## beta-gallium oxide(1 0 0) surface (space group C2/m), t_film = 17.9 Å
PBE0@PBE results
CBM depth below vacuum: 4.04 eV
measured: electron affinity 4 eV (single crystal, (100) face, photoemission spectroscopy)

## ordered Mg0.5Zn0.5O(11-20) surface (space group R-3m), t_film = 9.1 Å
PBE+D3(BJ) results
CBM depth below vacuum: 3.79 eV

## In3Ga3Se4Te2, two-dimensional structure
PBE+SOC results
remark: doubtful
CBM depth below vacuum: 3.84 eV

## ordered In0.25Ga0.25Al0.5N(1 0 0) surface (space group I-4), t_film = 4.6 Å
DFT-PBE results
CBM depth below vacuum: 3.44 eV

## In2CTe(11-20) surface (space group R3m), t_film = 4.0 Å
DFT-PBE results
CBM depth below vacuum: 3.96 eV

## beta-magnesium silicide(1 1 0) surface, t_film = 11.2 Å
PBE+D3(BJ) results
CBM depth below vacuum: 3.74 eV

## Sr3As4(0 1 0) surface (space group Fdd2), t_film = 13.3 Å
WC results
CBM depth below vacuum: 2.71 eV

## WSeTe (space group R3m), sheet, 2 layers
PBE+D3(BJ) results
remark: doubtful
CBM depth below vacuum: 3.14 eV

## InGaN2, (010) film, about 12 Å thick (on the ordered crystal's own axes)
WC results
CBM depth below vacuum: 4.61 eV

## yttrium fluoride(10-10) surface (space group P-3m1), t_film = 13.6 Å
DFT-PBE results
CBM depth below vacuum: 1.54 eV

## ordered Hg0.5Zn0.5Se0.5Te0.25S0.25(11-20) surface (space group R3m), t_film = 10.7 Å
DFT (LDA) results
CBM depth below vacuum: 4.77 eV

## Al2GaAs3 (space group P3m1), (11-20) surface, 8.0 Å film
DFT-PBEsol results
CBM depth below vacuum: 4.26 eV